DFT results

We ran r2SCAN on Cu2ZnGeTe2S2 (Pmn21) (temperature: 600, carriers: electrons, doping: 19) and found that its AMSET electron mobility along the second-best axis at 600 K is 25 cm2/V·s, its fraction of electron scattering due to polar phonons in the pure crystal at 600 K is 75 %, its intrinsic electron–polar-phonon scattering rate at 600 K is 74.8 per ps, its electron drift mobility μ computed using AMSET at a carrier density of 10¹⁹ cm⁻³ and 600 K is 18 cm2/V·s, its σ (AMSET, n_e = 10¹⁹ cm⁻³, T = 600 K) is 29 S/cm and its maximum n-type power factor along the best axis at 600 K (AMSET) is 32.0 μW/(cm K²).

When tetragonal Ca₃GaSbO₇ (I4mm) is calculated with HSE06 with spin-orbit coupling, the CBM spin splitting (HSE06) is 0.000 meV, the HSE06 band gap including spin-orbit coupling is 3.73 eV, the spin splitting at the top of the valence band with the HSE06 hybrid functional is 0.000 meV, the Rashba parameter at the valence band maximum (HSE06) is 0.01 eV Å, the Rashba parameter at the conduction band minimum (HSE06) is 0.0248 eV Å and the difference between the minimum direct gap and the fundamental gap (HSE06+SOC) is 0.58 eV.

We ran Boltzmann equation in r²SCAN+U on orthorhombic CaV₂O₅ (Pmmn) (remark: without scattering by spins) and found that its ratio of κ_ph along the most conductive direction to that along the least conductive (300 K, Boltzmann equation, r²SCAN+U) is 1.85, its minimum over directions of the lattice thermal conductivity κ_l at 300 K from Boltzmann transport using r2SCAN with a Hubbard U correction is 4.34 W/m·K and its isotropically averaged lattice contribution to the thermal conductivity at 300 K (DFT+U, r2SCAN functional) is 6.37 W/m·K.

When a (170)-oriented surface of orthorhombic Mn₂CoAl₂B₂ (Cmmm) is calculated with r2SCAN, the surface energy σ is 2.45 J m-2.

We ran r²SCAN+U on cubic Mg₂SiO₄ (Fd3̄m) and found that its average volume per atom is 9.3 A^3/atom. In the lab, it shows a volume of 9.36 Å³/atom (diffraction).

When orthorhombic BiScO₄ (P2₁2₁2) is calculated with G0W0 with spin-orbit coupling, the computed electronic band gap is 2.49 eV.

When tetragonal Ag₂HgGeSe₄ (I4̄2m) is calculated with r²SCANh, the average volume per atom is 26.5 A^3/atom.

We ran r²SCAN+rVV10 on a (100)-oriented surface of orthorhombic (NO₂)PtF₆ (Cmmm) and found that its electron work function is 8.05 eV.

We ran r2SCAN on the (100) surface of BeGeN2 (Pna21) and found that its surface energy σ is 2.19 J m-2.

We ran r2SCAN on the (310) surface of Fe7Co (Im-3m) and found that its surface energy σ is 2.59 J m-2.

We ran HSE06 on perovskite NaSbO₃ (Pnma) and found that its computed electronic band gap is 3.05 eV. Experiment gives NaSbO3 (ilmenite, R-3) a band gap of 3.6 eV.

When a (010)-oriented surface of orthorhombic Fe₃Zn₁₀ (Fmm2) is calculated with r2SCAN, the surface energy σ is 1.23 J m-2.